Ti8C5 in R-3m, O substituting for C (site 2 of 3), 1 in 20 by PBEsol -> energy of substitution -4.16 eV
(100) MgPb surface in C2/m, film thickness 16.4 Å by vdW-DF2 (remark: doubtful) -> electronic DOS in a window of about ±0.2 eV centered on the Fermi energy 0.404 states/eV per atom
(100) C54 titanium digermanide surface in Fddd, film thickness 7.5 Å by PBE (remark: doubtful: this method may have relaxed the cell to another structure than the given one) -> work function φ 3.97 eV
alpha-PbO2-type SnO2 in Pbcn by PBE -> cell parameter a 4.797 angstrom, b-axis lattice constant 5.832 angstrom, cell length c 5.316 angstrom, D_calc 6.731 g/cc, ⟨dNN⟩ 2.068 angstrom, minimum interatomic distance 2.068 angstrom; vs experiment: a = 4.714, b = 5.727, c = 5.214 Å (powder, X-ray diffraction, on the paper's own axes); SnO2 (cassiterite, P42/mnm): density 7.02 g/cm³ (mean value for mineral)
HfSnS4 in Imma, P substituting for S (next to 1 Hf and 2 Sn), 1 in 16 by HSE06@PBE -> theoretical largest spacing between adjacent energy levels near the Fermi level 0.891 eV, theoretical E_LUMO − E_HOMO 0.891 eV, total spin moment per cell 1 μ_B, largest local magnetic moment (spin contribution) 0.256 μ_B
LaNiBN in P4/nmm by PET-OMat-S (machine-learned potential) -> volume 13.1 A^3/atom; vs experiment: volume 13.29 Å³/atom (diffraction)
HfTi2SiO8 in Pm by revPBE (remark: doubtful: it includes the strain energy of another functional's geometry) -> formation energy from the elements -2.77 eV/atom
Ca4CTeI2 in C2/m by HSE06@PBE -> theoretical bandgap energy 1.78 eV
ZnCd2WN4 in Pc by HSE06@PBE -> theoretical bandgap energy 2.52 eV
(110) ordered Mg0.5Zn0.5Te surface in Pmc21, film thickness 7.8 Å by PBE -> electron affinity χ 3.44 eV
La2PbSnO6 in R-3, indium-on-lead substitution, substituted fraction x = 1/4 by PBE -> energy of substitution 0.62 eV
α-quartz silicon dioxide by LDA (remark: doubtful: it includes the strain energy of another functional's geometry) -> formation energy from the elements -3.14 eV/atom; vs experiment: formation enthalpy -910.9 kJ/mol (298 K, Kubaschewski thermochemical tables)
(11-20) wurtzite gallium(III) phosphide surface, film thickness 7.7 Å by PET-OMat-S (machine-learned potential) -> surface energy γ 0.66 J/m^2; vs experiment: GaP (zinc-blende, F-43m): surface energy 1.9 J/m² ((110) face)
RuPd2NiGe2 in P-4m2, (001) surface, 19.5 Å film by PBE -> theoretical bandgap energy 0.00 eV
beta-germanium(IV) nitride by PBE -> D_calc 5.104 g/cc, ⟨dNN⟩ 1.854 angstrom, cell parameter a 8.130 angstrom, cell length c 3.114 angstrom, mean Ge–neighbor distance (4 nearest neighbors) 1.857 angstrom; vs experiment: a = 8.028, c = 3.077 Å (β); Ge3N4 (phase not stated): density 5.25 g/cm³ (300 K)
NiWO4 (nickel(II) tungstate) in P2/c, (001) surface, film thickness 5.0 Å by PBE+U -> largest local magnetic moment (spin contribution) 1.784 μ_B